Calculated properties

PBE gives the L12 NiAu₃ (1 1 1) surface (4.6 Å thick film) (remark: doubtful) an electronic density of states near the Fermi level (within about 0.2 eV) of 1.000 states/eV per atom.
PBEsol predicts that the Cd2 Mg1 O3 (101̄0) surface in P3̄m1 (11.2 Å thick film) has a WF of 5.0 eV.
PET-MAD-S 1.6 (machine-learned potential) gives Cd2 Se2 Te1 Zn1 in P1 a volume per atom of 29 A^3/atom.
PBEsol predicts that the (0 1 0) surface plane of rammelsbergite (nickel diarsenide) in Pnnm (11.5 Å thick film) has an electronic density of states near the Fermi level (within about 0.2 eV) of 0.486 states/eV per atom.
PET-OMat-S (machine-learned potential) predicts that PtNiSi in P3m1 has a lowest Γ-point phonon frequency excluding acoustic modes (imaginary reported as negative) of 92.87 cm⁻¹.
r²SCAN gives Al1 C1 Nb1 Ti1 in P6̄m2 an electronic density of states near the Fermi level (within about 0.2 eV) of 0.342 states/eV per atom.
PET-OMat-S (machine-learned potential) gives ordered CdSe₀.₅Te₀.₅ in P3m1 a volume per atom of 33 A^3/atom.
PBEsol gives the (11-20) surface of MgCd3SSe3 in R3m (6.4 Å film) a surface formation energy of 0.4 J m-2.
In experiments on MnWO4 (P2/c), the ordered moment is 4.42 μB (for Mn). PBE predicts that MnWO4 in P2/c has a max. atomic spin moment ms of 4.377 Bohr magnetons.
optB86b-vdW predicts that the (100) surface of orthorhombic Bi2Se3 in Pnma (5.8 Å film) (remark: doubtful: it includes the strain energy of another functional's geometry) has a surface formation energy of 0.3 J m-2.
PBE predicts that ordered CdTe₀.₇₅Se₀.₂₅ in P4̄3m has a length of lattice vector a of 6.493 Å.
Measurements on unstrained CdGa2Se4 (I-4) find a band gap of 2.43 eV (single crystal, photoelectric measurements). PBE0@PBE predicts that defect chalcopyrite CdGa2Se4 in I-4 (under +3% of biaxial strain in the (001) plane) has a calculated maximum bandgap in the neighbourhood of the Fermi energy of 2.941 eV and a calculated energy of the lowest unoccupied state relative to the highest occupied state of 2.941 eV.
MACE-MPA-0 (machine-learned potential) predicts that the zirconium diphosphide (0 1 0) surface in Pnma (7.0 Å thick film) has a surface formation energy of 1.3 J m-2.
Measurements on SnS (Pnma) find a smallest direct gap of 1.3 eV (alpha-SnS, orthorhombic Pnma, single crystal, 300 K, spectroscopic ellipsometry). r²SCAN predicts that alpha-SnS in Pnma (remark: doubtful: the k-points may have missed a band edge, or a crossing of bands) has a calculated smallest valence-to-conduction band gap at the same k-point of 1.314 eV.
PBEsol gives Zn_Ni (site 3 of 3) in Ni3 Pd1 Si4 in Pm (dopant: Zn, 16.7%) an electronic density of states near the Fermi level (within about 0.4 eV) of 0.331 states/eV per atom.
PBEsol predicts that Cd_Sc⁰ (site 2 of 2) in Cd1 In1 Sc6 in P6̄m2 (supercell of 24 atoms) has a mean outward displacement of first-shell atoms from the defect site of -0.013 Å and a maximum atomic displacement in the host lattice of 0.082 Å.
PBE gives infinite-layer CaCuO₂ an electronic density of states near the Fermi level (within about 0.4 eV) of 0.170 states/eV per atom.
PBE predicts that the In1 N5 Sc2 Y2 (1 1 0) surface in I4mm (9.4 Å thick film) has an IP of 3.2 eV.
In experiments on NiBr2 (R-3m), the ordered moment is 2 μB (CdCl2 type, for Ni). r2SCAN+rVV10 predicts that nickelous bromide in R3̄m has a max. atomic spin moment ms of 1.536 Bohr magnetons.
LDA predicts that an ultrathin sheet of ordered WS₁.₅Se₀.₅ in Cm (1 monolayer) has a calculated E_gap of 1.8 eV.
vdW-DF gives a neutral S vacancy (site 1 of 4) in 6R-TaS2 in R3m (24-atom cell, Ta-rich) (remark: doubtful: it includes the strain energy of another functional's geometry) a formation enthalpy of 1.6 eV.
PET-OMAD-S+D3(BJ) (machine-learned potential) gives the (010) surface of AgCuS in Cmcm (10.3 Å film) a surface formation energy of 0.9 J m-2.
LDA predicts that the Al1 Ga1 O3 (0001) surface in R3̄ (17.7 Å thick film) (remark: doubtful: it includes the strain energy of another functional's geometry) has a surface formation energy of 1.3 J m-2.
PBE predicts that the (100) surface of LaAlO3 in I4/mcm (8.1 Å film) has an IP of 6.1 eV.